Calculated properties

compound  space group  case  experiment  functional  remark  result
chalcopyrite MgGeP2  -  arsenic-for-germanium substitution, sublattice concentration 1/8  -  DFT-r2SCAN  -  substitution energy 1.50 eV
BaAl2Sn2(100)  I4/mmm  9.3-Å-thick slab  -  DFT-r2SCAN  -  work function 3.97 eV
KRb3Al4As4O2  P1  -  -  DFT-PBEsol  -  energy of formation -1.14 eV per atom
YLuO3  R3c  neutral yttrium on the lutetium site, 30-site supercell, all Δμ = 0 relative to the elemental phases  -  DFT-r2SCAN  -  defect formation energy 0.02 eV
Sr2MgAg  P4/mmm  zinc-for-magnesium substitution, sublattice concentration 1/8  -  DFT-HSE06  doubtful: it includes the strain energy of another functional's geometry  substitution energy -0.15 eV
In2AlAs2Sb(100)  I-4m2  6.5-Å-thick slab  -  PET-OMat-S (machine-learned potential)  -  surface energy 0.47 J/m²
LaNiGe2(001)  Pnma  10.5-Å-thick slab  -  DFT (LDA)  doubtful: it includes the strain energy of another functional's geometry  surface energy 1.41 J/m²
Ra2Mg2SbPH2  Pm  -  -  SOGGA  -  volume 23.6 Å³ per atom
Fe6Co3Pt4Ni3  Cmmm  -  -  r²SCAN+rVV10  -  density of states within about 0.4 eV of the Fermi level 0.591 states/eV per atom; spin polarisation near the Fermi level -59.24 %; largest spin moment on one atom 3.221 μB
Rh7Co  Fm-3m  -  -  DFT-PBEsol  not the ground state  density of states within about 0.4 eV of the Fermi level 1.369 states/eV per atom; spin polarisation near the Fermi level 1.06 %; largest spin moment on one atom 1.868 μB
Pt5Cu6Zn(001)  Immm  17.1-Å-thick slab  -  DFT-HSE06  -  calculated band gap 0.00 eV
CdZn7O8  P3m1  neutral Zn vacancy (site 6 of 7), 64-atom cell  -  DSH  -  calculated widest gap near the Fermi level 0.989 eV; calculated gap between filled and empty levels 0.851 eV; net spin moment of the cell 2 μB; largest spin moment on one atom 0.551 μB
LaInF6  Fm-3m  chlorine-for-fluorine substitution, sublattice concentration 1/24  -  DD-r²SCANH  -  calculated widest gap near the Fermi level 10.00 eV; calculated gap between filled and empty levels 10.00 eV
Ti6CoS2  P-62m  -  -  DFT-HSE06  -  density of states within about 0.2 eV of the Fermi level 0.391 states/eV per atom
Nb5V  C2/m  hafnium-for-niobium substitution (site 3 of 3), sublattice concentration 1/20  -  DFT-HSE06  -  density of states within about 0.4 eV of the Fermi level 1.128 states/eV per atom
Pd4Ag3Cu  C2/m  nickel-for-palladium substitution, sublattice concentration 1/16  -  DFT-r2SCAN  -  lattice constant a 5.540 Å; lattice constant b 5.539 Å; lattice constant c 8.397 Å; mean distance from the doped site to its 12 nearest neighbours 2.742 Å; change in volume per atom -0.843 %
In4Se3S  P-6m2  As substituting for Se (site 2 of 3), 1 in 18  -  HSE06+D3(BJ)  -  calculated widest gap near the Fermi level 0.579 eV; calculated gap between filled and empty levels 0.147 eV; largest spin moment on one atom 0.218 μB
Rb3KCu2P2  Pm  neutral vacant rubidium site (site 2 of 3), 32-site supercell, all Δμ = 0 relative to the elemental phases  -  MACE-MPA-0 (machine-learned potential)  -  defect formation energy 0.28 eV
PtPdNi2  -  (11-20)-oriented slab, roughly 8 angstroms thick  -  DFT-r2SCAN  -  work function 4.74 eV
SrCaTe4(100)  P4/nbm  10.3-Å-thick slab  -  DFT (LDA)  -  electron affinity 4.12 eV
Ga3AlNAs3  Pm  neutral aluminum on the gallium site (site 3 of 3), 32-site supercell, all Δμ = 0 relative to the elemental phases  -  DFT (LDA)  doubtful: it includes the strain energy of another functional's geometry  defect formation energy -0.69 eV
Mg2ZrRh  F-43m  -  -  optB88-vdW  -  density of states within about 0.4 eV of the Fermi level 0.866 states/eV per atom
Ta4NbV2  P21/m  -  -  DFT-PBEsol  -  energy of formation 0.04 eV per atom
NbPt3  Pmmn  -  NbPt3 (P21/m): volume = 15.35 Å³/atom (diffraction)  DFT-PBEsol  -  volume 15.4 Å³ per atom